formula; symmetry; case; functional; remark; result; observed
N₃NbTaTi; No. 187; +1% strain applied along the [112̄0] axis; GGA-PBE; -; "length of lattice vector a 2.970 angstrom; cell parameter along the c axis 16.30 angstrom; calculated density 9.643 g cm⁻³; ⟨d_NN⟩ 2.175 angstrom; shortest Ta nearest-neighbour distance 2.175 angstrom; maximum first-shell Ta–neighbour separation r_max 2.220 angstrom"; -
GaIn₂N₂Sb; No. 156; -; GGA-PBE; doubtful: it includes the strain energy of another functional's geometry; ΔE_f 0.04 eV per atom; -
CuAu-type In₀.₅Ga₀.₅P; -; -; GFN1-xTB (tight binding); -; "modulus of rigidity (Hill average) 32.98 GPa; Hill-averaged Young's modulus 85.88 GPa; elastic constant C11 122.8 GPa; elastic constant C12 36.43 GPa; elastic constant C13 57.20 GPa; elastic constant C33 102.8 GPa"; -
NaSi (sodium monosilicide); No. 225; -; GGA-PBEsol; -; calculated bandgap 0.00 eV; -
Al₈Co₃Cu₃Pt₂; No. 25; +2.4% (001) biaxial strain; r²SCAN; -; "average DOS within approximately ±0.4 eV of the Fermi level 0.289 states/eV per atom; spin polarization near the Fermi level -2.31 %; max. atomic spin moment m_s 0.920 Bohr magnetons"; -
ordered GaP₀.₂As₀.₄Sb₀.₄; No. 160; -; GGA-PBE; -; "length of lattice vector a 4.163 angstrom; cell parameter along the c axis 51.08 angstrom; calculated density 5.023 g cm⁻³; ⟨d_NN⟩ 2.496 angstrom; shortest As nearest-neighbour distance 2.481 angstrom; maximum first-shell As–neighbour separation r_max 2.532 angstrom"; -
Ga₃Y; No. 221; -; PET-OMAD-S (machine-learned potential); -; cell volume per atom 18.6 Å^3/atom; -
ordered HfS₀.₅Se₀.₇₅Te₀.₇₅; No. 156; -; PBE+D3(BJ); -; cell volume per atom 25.2 Å^3/atom; -
N₂TaW; No. 25; +1.5% (100) biaxial strain; DFT-LDA; -; "average DOS within approximately ±0.2 eV of the Fermi level 0.412 states/eV per atom; mean Fermi velocity ⟨v_F⟩ 4.831 10⁵ m/s"; -
MoNbS₃Se; No. 156; +1% strain applied along the [11̄00] axis; GFN1-xTB (tight binding); -; "average DOS within approximately ±0.2 eV of the Fermi level 0.790 states/eV per atom; energy relative to the unstrained structure 0.684 meV per atom; uniaxial stress (tension positive) 1.142 GPa"; -
CuGaHfO₆Ti; No. 146; using the CuAlHfTiO₆ cell parameters; PBE0; -; calculated E_g^dir 3.152 eV; -
Al₂PtTa; No. 139; -; PET-OMAD-S (machine-learned potential); without LO-TO splitting; ω_max(Γ) 310 cm^-1; -
ZnTe (zinc telluride); No. 186; -; Stillinger-Weber (force field); -; cell volume per atom 28.4 Å^3/atom; ZnTe (F-43m): volume 28.08 Å³/atom (diffraction)
As₅GaIn₅Sb; No. 8; -; MACE-MPA-0 (machine-learned potential); without LO-TO splitting; ω_max(Γ) 217 cm^-1; -
alpha-tungstic oxide; No. 129; -; r2SCAN+rVV10; -; incompressibility 180 GPa; WO3 (P21/c): bulk modulus 27 GPa
NbO₅Ta; No. 10; -0.5% (100) biaxial strain; GGA-PBEsol; -; "orientationally averaged effective hole mass (harmonic average) 1.718 m0; energy relative to the unstrained structure 0.748 meV per atom; average of the two in-plane principal stresses (tension taken as positive) -1.594 GPa"; -
chalcopyrite AgInSe2; I-42d; -1% biaxial strain in the (001) plane; GGA-PBEsol; -; "length of lattice vector a 6.001 angstrom; cell parameter along the c axis 12.06 angstrom; calculated density 5.822 g cm⁻³; ⟨d_NN⟩ 2.601 angstrom; shortest Ag nearest-neighbour distance 2.599 angstrom; maximum first-shell Ag–neighbour separation r_max 2.599 angstrom"; unstrained AgInSe2 (chalcopyrite, I-42d): a = 6.102, c = 11.69 Å (298 K), density 5.81 g/cm³ (X-ray)
Ta₂O₅ (tantalum(V) oxide); No. 55; -; SevenNet-l3i5 (machine-learned potential); -; ΔE_f -2.77 eV per atom; Ta2O5 (phase not stated): formation enthalpy -2050 kJ/mol (293 K)
Hf₂Se₆Ti; No. 164; +0.8% (112̄0) biaxial strain; DFT-LDA; -; calculated bandgap 0.00 eV; -
ordered Sr₀.₅Ca₀.₅RuO₃; No. 123; -; SevenNet-l3i5 (machine-learned potential); -; cell volume per atom 12.4 Å^3/atom; -
GaI₂NbP₂; No. 10; -; DFT-LDA; -; average DOS within approximately ±0.2 eV of the Fermi level 0.545 states/eV per atom; -
Ba3NiV2O9; P63/mmc; -; r²SCAN; -; net magnetic moment μ 0.13 μ_B/atom; -
SiS₂ (silicon(IV) sulfide); No. 14; (100)-plane biaxial strain: +1.5%, cell clamped out of plane; PBE+D3(BJ); -; min. optical phonon freq. at Γ (imag. as negative) 78.79 cm^-1; -
Ce₂O₆PbSr; No. 146; -3% (112̄0) biaxial strain; MACE-MPA-0 (machine-learned potential); -; cell volume per atom 16.2 Å^3/atom; -